DFT results

[SevenNet-0 (machine-learned potential)] alpha-Sn in Fd-3m: V/N = 37 Å³ per atom; vs experiment: volume 34.19 Å³/atom (diffraction)
[r²SCAN] orthorhombic IrO5W in Amm2, #38, under biaxial strain of +0.8% in the (001) plane: lattice constant a = 3.810 Å, b-axis length = 3.962 Å, unit-cell parameter c = 12.36 Å, ρ_calc = 8.120 g/cm³, mean nearest-neighbour distance = 1.904 Å, shortest O nearest-neighbour distance = 1.786 Å
[r²SCAN] InAs in Pa-3: Vickers hardness H_V from an empirical formula = 4.689 GPa, longitudinal sound velocity v_l (polycrystalline) = 4.021 km s⁻¹, S-wave velocity of the polycrystalline material = 2.268 km s⁻¹, Debye temperature Θ_D from the average sound velocity = 253.2 K; vs experiment: InAs (F-43m): longitudinal speed of sound 4.2 km/s, transverse speed of sound 2.35 km/s; InAs (sphalerite, F-43m): Vickers hardness 3.3 GPa, Debye temperature 249 K
[PBEsol] cubic MgZn2 in Fd-3m, #227, keeping the MgCu2 lattice: lowest Γ-point phonon frequency excluding acoustic modes (imaginary reported as negative) = 95.25 cm⁻¹
[r2SCAN+rVV10] trigonal BiS2Se2Ta in P3m1, #156: electronic DOS in a window of about ±0.2 eV centered on the Fermi energy = 0.676 states/eV per atom
[SCAN] tetragonal ordered Ba0.5Ca0.5WO4 in I-4, #82, at 10 GPa: directional harmonic mean hole mass ⟨1/m_h*⟩⁻¹ = 1.764 m_e
[PET-OMAD-S (machine-learned potential)] orthorhombic Hf2NbSc in Pmm2, #25: V/N = 21 Å³ per atom
[HSE06] tetragonal ordered Ba0.5Sr0.5F2 in P4/mmm, #123, (100) biaxial strain, ε_∥ = +2%, ε_⊥ = 0: calculated lowest direct bandgap = 8.406 eV
[PBEsol] trigonal As6BGa5 in P3m1, #156: bulk modulus B_0 = 76 GPa
[PBE] Mn6Ni16Ge7 in Fm-3m: net magnetic moment μ = 0.8 μB/atom
[PBE] tetragonal O3SnSr in I4/mcm, #140: static relative permittivity = 22; vs experiment: O3SnSr (perovskite, Pnma): static permittivity 18 (ceramic, 293 K, at 1 MHz)
[PBE] cubic GaLi2Pd in F-43m, #216: V/N = 14 Å³ per atom
[PBEsol] cubic BaGeMg in F-43m, #216: formation energy from the elements = -0.4 eV per atom
[PBEsol] Ga4InN5 in R-3m, +1% biaxial strain in the (0001) plane: V/N = 10 Å³ per atom
[MEAM (force field)] Fe7Co in P-6m2: Voigt–Reuss–Hill shear modulus = 51.73 GPa, Young's modulus (Voigt–Reuss–Hill average) = 141.7 GPa, elastic constant C11 = 246.6 GPa, elastic constant C12 = 159.0 GPa, elastic constant C13 = 129.3 GPa, elastic constant C33 = 302.4 GPa
[LDA] Ga5N2Sb3 in Imm2, at 3 GPa: calculated E_g = 0.0 eV
[PBEsol] NaAgCl2 in P-3m1: directional harmonic mean hole mass ⟨1/m_h*⟩⁻¹ = 1.304 m_e
[SCAN] tetragonal O2Ti in I41/amd, #141, keeping the HfO2 lattice: calculated lowest direct bandgap = 2.422 eV; vs experiment: unstrained O2Ti (anatase, I41/amd): smallest direct gap 3.98 eV (experiment quoted from earlier work)
[PBE] ZrTaPtZn in P4mm: electronic DOS in a window of about ±0.2 eV centered on the Fermi energy = 0.954 states/eV per atom, mean Fermi velocity ⟨v_F⟩ = 3.652 10⁵ m/s
[HSE06@PBE] hexagonal Br3CdCs in P63/mmc, #194, uniaxial strain ∥ [11-20]: +2%: calculated E_g = 4.0 eV; vs experiment: unstrained Br3CdCs (P63/mmc): optical gap 4.1 eV (experimental value quoted from earlier work)
[rVV10] orthorhombic Pb2S6SnTi in Pmm2, #25: V/N = 26 Å³ per atom
[WC] trigonal AuCuI2 in P3m1, #156: V/N = 30 Å³ per atom
[HSE06@PBE] Cl3Y, ultrathin sheet, biaxial strain ε_∥ = -1.5%: E_vac − E_VBM = 9.4 eV
[PBEsol] orthorhombic In2NP in Pmc21, #26, ε = +2% along [100], all other strain components zero: mean nearest-neighbour distance = 2.280 Å, shortest In nearest-neighbour distance = 2.181 Å, maximum first-shell bond length around indium = 2.243 Å
[GFN1-xTB (tight binding)] rhombohedral ordered Al0.6Ga0.4P0.2As0.8 in R3m, #160: bulk modulus B_0 = 63 GPa
[rev-vdW-DF2] rhombohedral Cr2Se2Te in R3m, #160: V/N = 21 Å³ per atom
[rSCAN] trigonal C2Ge2HfSi3 in P3m1, #156, at 6 GPa: calculated E_g = 0.0 eV
[SevenNet-0 (machine-learned potential)] orthorhombic AlCoRh in Pmmm, #47: bulk modulus B_0 = 136 GPa
[MACE-MPA-0 (machine-learned potential)] CaPbHf2O6 in P4mm: V/N = 14 Å³ per atom
[r²SCAN] ScInGa2O6 in R3: V/N = 11 Å³ per atom
[r²SCAN] Ta2AlGe in Immm: electronic DOS in a window of about ±0.2 eV centered on the Fermi energy = 0.428 states/eV per atom, mean Fermi velocity ⟨v_F⟩ = 5.841 10⁵ m/s
[PBEsol] orthorhombic FeO6Pb2Ta in Pmm2, #25, under biaxial strain of +2% in the (010) plane (remark: not the ground state): net magnetic moment μ = 0.5 μB/atom